Q: What does HSE give for FeGe5N6O3 (space group P1) (widely separated impurity pair)?
A: The unit-cell edge length a is 7.517 Å, the lattice constant b is 7.613 Å, the cell length c is 7.802 Å and the d_min(Fe–Fe) is 5.175 Å.

Task: estimate the r2SCAN+rVV10 result for the (110) surface plane of Ni4Pd3Co2 (space group C2/m) (10.2 Å thin film).
Answer: net magnetization 0.91 Bohr magnetons per atom

Q: What does HISS+SOC give for the (100) surface plane of GaInTe3 (space group C2) (6.4 Å thin film)?
A: The calculated bandgap is 1.30 eV.

Task: estimate the BEEF-vdW result for the (11-20) surface of YAlCO (space group P63mc) (8.6 Å film) (remark: doubtful: it includes the strain energy of another functional's geometry).
Answer: surface energy σ 1.72 J/m²

Task: estimate the GGA-PBEsol result for substitutional molybdenum on the tantalum site (Mo(Ta)) (site 2 of 2) in VTi2Ta3C6 (space group P-1) (substitution level 1/6).
Answer: density of states N(E) averaged over approximately E_F ± 0.4 eV 0.362 states/eV per atom

Q: What does HSE give for a neutral missing sulfur atom (v(S)) in Ag3HfS4 (space group P-43m) (pure-element reservoirs, 32-atom supercell) (remark: doubtful: it includes the strain energy of another functional's geometry)?
A: The energy of formation is 0.71 eV.

Q: What does PET-MAD-S 1.6 (machine-learned potential) give for substitutional tin on the indium site (Sn(In)) in InRhIrTi (space group I-4m2) (substitution level 1/8)?
A: The substitutional energy is -0.01 eV.

Q: What does DD-RSH-CAM give for substitutional ruthenium on the titanium site (Ru(Ti)) in orthorhombic barium titanate (substitution level 1/6)?
A: The total spin moment m_s of the cell is 2 μB and the max. atomic spin moment m_s is 1.619 μB.

Q: What does AM05 give for PdRbCsSe2 (space group Imm2)?
A: The calculated width of the largest electronic gap close to E_F is 0.797 eV and the calculated ε(lowest unoccupied) − ε(highest occupied) is 0.797 eV.

Q: What does GGA-PBEsol give for RbLiRhF6 (space group P312)?
A: The bulk modulus K is 27 GPa.

Task: estimate the r2SCAN+D3(BJ) result for a sheet of Hf2SeTe3 (space group Pm) (1 layer).
Answer: WF 4.84 eV

Task: estimate the SevenNet-0 (machine-learned potential) result for a neutral bismuth antisite on the phosphorus site (Bi(P)) in Ti2PBi (space group P6_3/mmc) (pure-element reservoirs, 32-atom supercell).
Answer: energy of formation 2.50 eV

Q: What does DFT-LDA give for the (001) surface plane of ScAsSe (space group Pnma) (4.5 Å thin film)?
A: The electron affinity is 5.40 eV.

Task: estimate the PET-OMAD-S+D3(BJ) (machine-learned potential) result for ordered Mg0.5Zn0.25Hg0.25Te (space group Pm).
Answer: polycrystalline transverse sound velocity 1.491 km/s and Θ_D (elastic) 159.3 K

Q: What does GGA-PBEsol give for NbLi8O6 (space group R-3) (remark: doubtful: a missing or small moment may come from starting with too little spin, or none)?
A: The density of states N(E) averaged over approximately E_F ± 0.4 eV is 0.408 states/eV per atom.

Task: estimate the r²SCAN result for B2 IrAl (space group Pm-3m).
Answer: unit-cell edge length a 2.993 Å
Experimentally, IrAl (Pm-3m) has a = 2.977 Å (B2).

Q: What does HISS give for the (10-11) surface plane of Ni6Fe (space group R-3) (4.1 Å thin film) (remark: doubtful)?
A: The degree of spin polarisation around E_F is -10.17 %.

Task: estimate the HSE result for ZrGe2Si3N8 (space group Imm2).
Answer: calculated width of the largest electronic gap close to E_F 3.179 eV and calculated ε(lowest unoccupied) − ε(highest occupied) 3.179 eV

Q: What does PET-OMat-S (machine-learned potential) give for SnCdAsSb (space group R3m)?
A: The C44 is 9.12 GPa, the isotropic Poisson ratio (VRH) is 0.325, the longitudinal sound speed in the polycrystalline material is 3.235 km/s, the polycrystalline transverse sound velocity is 1.646 km/s and the Θ_D (elastic) is 171.3 K.

Task: estimate the DFT-LDA result for the (11-20) surface plane of Al2ScSi2 (space group P-3m1) (10.3 Å thin film).
Answer: density of states N(E) averaged over approximately E_F ± 0.2 eV 0.373 states/eV per atom

Q: What does GGA-PBEsol give for the (10-10) surface plane of Zr2HfC3 (space group P-3m1) (11.4 Å thin film)?
A: The surface energy σ is 4.01 J/m².

Task: estimate the evGW@r2SCAN result for substitutional arsenic on the indium site (As(In)) in chalcopyrite copper indium telluride (substitution level 1/8) (remark: doubtful: the step to a band edge, which was taken from another method's bands, may not hold here).
Answer: calculated width of the largest electronic gap close to E_F 0.573 eV and calculated ε(lowest unoccupied) − ε(highest occupied) 0.573 eV
Experimentally, undoped CuInTe2 (I-42d) has a band gap of 0.93 eV (polycrystal, 295 K, diffuse reflectance).

Q: What does PBEsol+DMFT give for a neutral missing nickel atom (v(Ni)) (site 2 of 2) in Ni2SrTeO6 (space group R3) (supercell size: 40 atoms)?
A: The long-time d-shell moment in the paramagnet (maximum over sites) is 1.853 μB and the maximum short-time (τ = 0) d-shell moment is 1.902 μB.

Task: estimate the HSEsol result for a neutral missing silver atom (v(Ag)) (next to 6 Ca and 3 Sr) in Ag2Ca4Sr (space group P2_1/m) (supercell size: 28 atoms).
Answer: density of states N(E) averaged over approximately E_F ± 0.4 eV 0.718 states/eV per atom

Q: What does r²SCAN give for a (001)-oriented slab of MoTa4 (slab thickness ca. 8 Å, Miller indices {100} in the underlying cubic lattice, Nb substitution at the outermost Ta positions)?
A: The WF is 3.91 eV.

Q: What does r²SCAN give for the (100) surface plane of Ag3Ti2 (space group P4/nmm) (6.7 Å thin film)?
A: The density of states N(E) averaged over approximately E_F ± 0.2 eV is 0.743 states/eV per atom, the degree of spin polarisation around E_F is 18.52 % and the max. atomic spin moment m_s is 1.572 μB.

Q: What does HSE give for a (110)-oriented slab of In4Eu (~9 Å thick, outermost In replaced by Mg)?
A: The degree of spin polarisation around E_F is 5.12 % and the max. atomic spin moment m_s is 7.027 μB.

Task: estimate the HSE result for ordered In0.8Al0.2P0.6As0.4 (space group Imm2).
Answer: heat of formation -0.40 eV/atom

Q: What does rVV10 give for P substituting for Sb in SnSb2Te4 (space group R-3m) (1 in 8)?
A: The calculated ε(lowest unoccupied) − ε(highest occupied) is 0.150 eV.

Task: estimate the rev-vdW-DF2 result for the (010) surface of AuGaS2 (space group Cc) (8.4 Å film) (remark: doubtful: it includes the strain energy of another functional's geometry).
Answer: surface energy σ 0.43 J/m²

Task: estimate the HSE result for substitutional arsenic on the tellurium site (As(Te)) (next to 6 Sn) in Sn4Ge2S3Te3 (space group Pm) (substitution level 1/6).
Answer: calculated ε(lowest unoccupied) − ε(highest occupied) 0.000 eV

Task: estimate the GGA-PBEsol result for GaAg2BO4 (space group I-4) (remark: doubtful).
Answer: hole effective mass m_h* harmonically averaged over directions 2.935 m₀